Computed values

We ran PBE on HfTi2NbN4 [Pmm2] and found that its lattice constant a is 3.081 Å, its lattice constant b is 4.390 Å, its lattice constant c is 6.196 Å, its density is 8.385 g/cm³, its mean distance to the nearest neighbour is 2.148 Å and its shortest distance from Nb to its first shell of neighbours is 2.184 Å.

We ran PBEsol on In2AlGaO6 [Cm] (+0.8% biaxial strain in the (001) plane) and found that its lattice constant a is 12.18 Å, its lattice constant b is 3.194 Å, its lattice constant c is 5.967 Å, its density is 6.097 g/cm³, its mean distance to the nearest neighbour is 1.928 Å and its shortest distance from Ga to its first shell of neighbours is 1.837 Å.

When TiRuS4 [Cmmm] (under 5 GPa) is calculated with PBEsol, the lattice constant a is 7.731 Å, the lattice constant b is 7.780 Å, the lattice constant c is 3.442 Å, the density is 4.446 g/cm³, the mean distance to the nearest neighbour is 2.301 Å and the shortest distance from Ru to its first shell of neighbours is 2.282 Å.

We ran PBEsol on Al6Cu2Ru [I4/mmm] (+1.5% isotropic strain within the (001) plane) and found that its lattice constant a is 4.120 Å, its lattice constant c is 17.30 Å, its density is 4.412 g/cm³, its mean distance to the nearest neighbour is 2.503 Å, its shortest distance from Ru to its first shell of neighbours is 2.515 Å and its longest distance from Ru to its first shell of neighbours is 2.515 Å.

When Ni12Mo2NbTa [Pmm2] is calculated with LDA, the lattice constant a is 4.962 Å, the lattice constant b is 8.314 Å, the lattice constant c is 4.408 Å, the density is 10.69 g/cm³, the mean distance to the nearest neighbour is 2.455 Å and the shortest distance from Ta to its first shell of neighbours is 2.482 Å.

We ran PBEsol on VFeSr2O6 [P4/mmm] (under 4 GPa) and found that its lattice constant a is 3.787 Å, its lattice constant c is 7.533 Å, its density is 5.810 g/cm³, its mean distance to the nearest neighbour is 2.024 Å, its shortest distance from O to its first shell of neighbours is 1.841 Å and its longest distance from O to its first shell of neighbours is 1.925 Å.

We ran PBEsol on GaAl3N4 [Pm-3m] (under 12 GPa) and found that its lattice constant a is 4.037 Å, its density is 5.217 g/cm³, its mean distance to the nearest neighbour is 2.018 Å, its shortest distance from N to its first shell of neighbours is 2.018 Å, its longest distance from N to its first shell of neighbours is 2.018 Å and its change in volume is -4.191 %.

When Si2N2O (disilicon dinitride oxide) [Cmc2_1] (uniaxial strain ε = +2% along [100]) is calculated with PBE, the lattice constant a is 9.145 Å, the lattice constant b is 5.511 Å, the lattice constant c is 4.882 Å, the density is 2.705 g/cm³, the mean distance to the nearest neighbour is 1.684 Å and the shortest distance from Si to its first shell of neighbours is 1.650 Å. Experiment gives Si2N2O (Cmc21) a = 8.871, b = 5.491, c = 4.85 Å (diffraction, on the paper's own axes). Experiment gives unstrained Si2N2O (orthorhombic, Cmc21) a density of 2.81 g/cm³ (theoretical density).

When NiCoHfSi2 [I-4m2] (uniaxial strain ε = -1% along [110]) is calculated with PBEsol, the lattice constant a is 3.668 Å, the lattice constant c is 9.685 Å, the density is 8.978 g/cm³, the mean distance to the nearest neighbour is 2.352 Å, the shortest distance from Hf to its first shell of neighbours is 2.825 Å and the longest distance from Hf to its first shell of neighbours is 3.038 Å.

When NiCoMn2Sb2 [R3m] is calculated with PBE, the lattice constant a is 4.135 Å, the lattice constant c is 20.35 Å, the density is 7.785 g/cm³, the mean distance to the nearest neighbour is 2.525 Å, the shortest distance from Ni to its first shell of neighbours is 2.540 Å and the longest distance from Ni to its first shell of neighbours is 2.571 Å.

We ran rev-vdW-DF2 on Cu3Fe3SSe5 [P3m1] (+1% biaxial strain in the (0001) plane) and found that its lattice constant a is 3.864 Å, its lattice constant c is 17.96 Å, its density is 5.614 g/cm³, its mean distance to the nearest neighbour is 2.341 Å, its shortest distance from Se to its first shell of neighbours is 2.343 Å and its longest distance from Se to its first shell of neighbours is 2.556 Å.

We ran PBE on Co2OS [P-4m2] (FM) and found that its lattice constant a is 2.972 Å, its lattice constant c is 5.575 Å, its density is 5.594 g/cm³ and its mean distance to the nearest neighbour is 1.985 Å.

We ran PBE on B2AsSb [P-4m2] (-1% isotropic strain within the (001) plane) and found that its lattice constant a is 3.525 Å, its lattice constant c is 5.085 Å, its density is 5.736 g/cm³, its mean distance to the nearest neighbour is 2.145 Å, its shortest distance from Sb to its first shell of neighbours is 2.236 Å and its longest distance from Sb to its first shell of neighbours is 2.236 Å.

We ran r2SCAN on AlGaNP [Cm] (-1.6% isotropic strain within the (001) plane) and found that its lattice constant a is 12.79 Å, its lattice constant b is 3.444 Å, its lattice constant c is 8.366 Å, its density is 3.975 g/cm³, its mean distance to the nearest neighbour is 2.043 Å and its shortest distance from P to its first shell of neighbours is 2.215 Å.

When InBN2 [Cm] is calculated with r2SCAN, the lattice constant a is 12.98 Å, the lattice constant b is 2.777 Å, the lattice constant c is 5.312 Å, the density is 5.619 g/cm³, the mean distance to the nearest neighbour is 1.650 Å and the β of the conventional cell is 108.4 °.

We ran PBEsol on sillimanite (Al2SiO5) (uniaxial strain ε = +2% along [001]) and found that its lattice constant a is 7.630 Å, its lattice constant b is 5.778 Å, its lattice constant c is 7.668 Å, its density is 3.184 g/cm³, its mean distance to the nearest neighbour is 1.689 Å and its shortest distance from Si to its first shell of neighbours is 1.591 Å. In experiments on Al2SiO5 (Pnma), a = 7.673, b = 5.768, c = 7.484 Å (diffraction, on the paper's own axes). In experiments on unstrained Al2SiO5 (sillimanite, Pnma), the density is 3.23 g/cm³.

When WMo3C4 [Pmm2] (+0.8% biaxial strain in the (001) plane) is calculated with r2SCAN, the lattice constant a is 2.847 Å, the lattice constant b is 5.881 Å, the lattice constant c is 5.025 Å, the density is 10.26 g/cm³, the mean distance to the nearest neighbour is 2.201 Å and the shortest distance from C to its first shell of neighbours is 2.195 Å.

When ThFe2 [Fd-3m] (at 3 GPa) is calculated with r2SCAN, the lattice constant a is 7.405 Å, the density is 11.25 g/cm³, the mean distance to the nearest neighbour is 2.769 Å, the shortest distance from Fe to its first shell of neighbours is 2.618 Å, the longest distance from Fe to its first shell of neighbours is 2.618 Å and the change in volume is -2.966 %.

When TlGaSe2 [I222] (+3% uniaxial strain along [010]) is calculated with PBE, the lattice constant a is 6.773 Å, the lattice constant b is 8.152 Å, the lattice constant c is 8.086 Å, the density is 6.427 g/cm³, the mean distance to the nearest neighbour is 2.725 Å and the shortest distance from Ga to its first shell of neighbours is 2.469 Å. As measured, unstrained TlGaSe2 (C2/c) has a density of 6.4 g/cm³.

We ran PBEsol on TiNb2O6 [P-3m1] and found that its lattice constant a is 3.505 Å, its lattice constant c is 8.304 Å, its density is 6.197 g/cm³ and its mean distance to the nearest neighbour is 2.074 Å.

We ran PBE on CrHf3C2N2 [P4mm] (+0.5% isotropic strain within the (001) plane) and found that its lattice constant a is 3.234 Å, its lattice constant c is 8.959 Å, its density is 11.33 g/cm³, its mean distance to the nearest neighbour is 2.169 Å, its shortest distance from C to its first shell of neighbours is 2.093 Å and its longest distance from C to its first shell of neighbours is 2.400 Å.

We ran PBE on Ni3Zr2Ge2Si2 [Cmce] and found that its lattice constant a is 5.340 Å, its lattice constant b is 13.90 Å and its lattice constant c is 6.984 Å.

When PbSnSeTe [P2_1/m] (-2.4% isotropic strain within the (100) plane) is calculated with PBEsol, the lattice constant a is 8.901 Å, the lattice constant b is 4.268 Å, the lattice constant c is 12.12 Å, the density is 7.680 g/cm³, the mean distance to the nearest neighbour is 2.997 Å and the shortest distance from Te to its first shell of neighbours is 3.098 Å.

We ran PBEsol on GaScB2N4 [P-42m] (uniaxial strain ε = -0.8% along [110]) and found that its lattice constant a is 3.984 Å, its lattice constant c is 4.468 Å, its density is 4.502 g/cm³, its mean distance to the nearest neighbour is 1.724 Å, its shortest distance from N to its first shell of neighbours is 1.636 Å and its longest distance from N to its first shell of neighbours is 1.648 Å.